First-principles data

We ran DFT-r2SCAN on Mn2SeSO8 (space group Amm2) (no spin) and found that its atomic volume is 10.8 Å³/atom. When B1 PbTe is calculated with DFT-PBE, the atomic volume is 35.4 Å³/atom. Measurements on it find a volume of 33.60 Å³/atom (diffraction). We ran DFT-PBE on scheelite-type KTcO4 (space group I4_1/a) (under 9 GPa) and found that its atomic volume is 14.3 Å³/atom. Measurements on KTcO4 (I41/a) at ambient pressure find a volume of 16.99 Å³/atom (diffraction). We ran DFT-r2SCAN on Cs2PtC2 (space group P-3m1) and found that its atomic volume is 29.3 Å³/atom. As measured, Cs2PtC2 (P-3m1) has a volume of 28.71 Å³/atom (diffraction). We ran DFT-PBEsol on rutile VO2 (space group P4_2/mnm) and found that its atomic volume is 9.6 Å³/atom. Experiment gives VO2 (P42/mnm) a volume of 9.77 Å³/atom (diffraction). We ran MACE-MPA-0 (machine-learned potential) on MoHg6 (space group Fm-3m) and found that its atomic volume is 23.2 Å³/atom. We ran DFT (LDA) on TlSe (space group P6_3/mmc) (NiAs-type input structure) and found that its atomic volume is 25.5 Å³/atom. As measured, TlSe (I4/mcm) has a volume of 28.02 Å³/atom (diffraction). When NbMoS4 (space group R3m) is calculated with optB88-vdW, the atomic volume is 18.8 Å³/atom. We ran PET-OMat-S (machine-learned potential) on Ca3Cu2FeO6 (space group P4/mmm) and found that its atomic volume is 12.3 Å³/atom. When ordered AgMg0.5Hg0.5AsS3 (space group P1) is calculated with PET-MAD-S 1.6 (machine-learned potential), the atomic volume is 22.5 Å³/atom. We ran MACE-MPA-0 (machine-learned potential) on ordered Hg0.5Zn0.5O (space group P3m1) and found that its atomic volume is 15.1 Å³/atom. We ran PET-OMat-S (machine-learned potential) on PdNiGeSi (space group Pmc2_1) and found that its atomic volume is 14.4 Å³/atom. We ran DFT-PBEsol on cubic CaNbO3 and found that its atomic volume is 12.6 Å³/atom. When hcp Cu (ε_[11-20] = +3%, uniaxial) is calculated with DFT (LDA), the atomic volume is 11.1 Å³/atom. As measured, unstrained Cu (Fm-3m) has a volume of 11.49 Å³/atom (180 K, diffraction). When CaSrSn2O6 (space group P4/mmm) is calculated with SevenNet-0 (machine-learned potential), the atomic volume is 13.7 Å³/atom. When NaMnAsO4 (space group Pnma) is calculated with SevenNet-0 (machine-learned potential) (remark: not the ground state), the atomic volume is 13.4 Å³/atom. Measurements on it find a volume of 12.76 Å³/atom (diffraction). When Mn2SbBi (space group P-6m2) is calculated with PET-OMat-S (machine-learned potential), the atomic volume is 22.0 Å³/atom. We ran DFT (LDA) on Ba3Fe2O6 (space group I4/mmm) and found that its atomic volume is 14.6 Å³/atom. We ran DFT-r2SCAN on ordered In0.4Ga0.4Al0.2P (space group R3m) ((0001) in-plane biaxial strain of -1.2%) and found that its atomic volume is 22.0 Å³/atom. We ran PBE+U on MnFeF5 (space group C2/c) and found that its atomic volume is 13.7 Å³/atom. When TiNiAl2 (space group I4/mmm) (ε_[001] = +4.5%, uniaxial) is calculated with DFT-PBE, the atomic volume is 14.2 Å³/atom. We ran MACE-MPA-0 (machine-learned potential) on Ni6InAs (space group P4/mmm) ((100) in-plane biaxial strain of +2.4%) and found that its atomic volume is 12.5 Å³/atom. When 8H-SiC ((0001) in-plane biaxial strain of +2%) is calculated with BLYP, the atomic volume is 11.2 Å³/atom. Experiment gives unstrained SiC (8-layer polytype, P63mc) a volume of 10.34 Å³/atom (diffraction). We ran r2SCAN+D3(BJ) on RuO4 (space group C2/c) (at 6 GPa) and found that its atomic volume is 12.1 Å³/atom.